Simulation summary

| Formula | Symmetry | System | Theory | Remark | Result | experimental value |
|---|---|---|---|---|---|---|
| CoRuSi₄ | R3̄m, #166 | - | SCAN | - | electronic DOS in a window of about ±0.2 eV centered on the Fermi energy 0.325 states/eV per atom | - |
| KLaSn2O6 | P4/mmm | - | PBE0@PBE | - | theoretical energy band gap 3.87 eV | - |
| InSc3Al2N6 | P3m1 | - | PET-MAD-S 1.6 (machine-learned potential) | - | formation energy from the elements -1.45 eV/atom | - |
| CuBr | - | 2D sheet | HSE | - | conduction band minimum below the vacuum level 3.12 eV | - |
| GaInN₂ | P3m1, #156 | (0001) plane strained biaxially by +2% | GGA-PBEsol | - | cell volume per atom 13.7 A^3/atom | - |
| GeSi3 | P-4m2 | +1% biaxial strain in the (100) plane | GFN1-xTB (tight binding) | without LO-TO splitting | highest optical phonon frequency at Γ 429 cm-1 | Si0.75Ge0.25 (diamond-type random alloy, Fd-3m): highest zone-centre phonon = 502 cm⁻¹ (film, 300 K, Raman scattering) |
| anatase HfO₂ | - | - | revPBE | doubtful: it includes the strain energy of another functional's geometry | formation energy from the elements -3.31 eV/atom | HfO2 (hafnia): formation enthalpy = -1113 kJ/mol (298.15 K) |
| MnCuBaF₇ | C2/c, #15 | - | PBE+U | - | net magnetic moment μ 0.00 Bohr magnetons per atom | - |
| NiKCsF₆ | F4̄3m, #216 | - | GGA-PBE | doubtful | min. optical phonon freq. at Γ (imag. as negative) 45.23 cm-1 | - |
| SnGe | Fmmm, #69 | sheared by +3.6% between the [100] and [010] axes | DFT-LDA | - | electronic DOS in a window of about ±0.2 eV centered on the Fermi energy 0.398 states/eV per atom; Fermi velocity averaged over the Fermi surface 8.709 10⁵ m/s | - |
| Fe₂PI | P3m1, #156 | using the Mn₂PI cell parameters | rev-vdW-DF2 | - | net magnetic moment μ 1.44 Bohr magnetons per atom | - |
| VTiPb₂Se₆ | Pmm2, #25 | - | DFT-LDA | - | theoretical energy band gap 0.00 eV | - |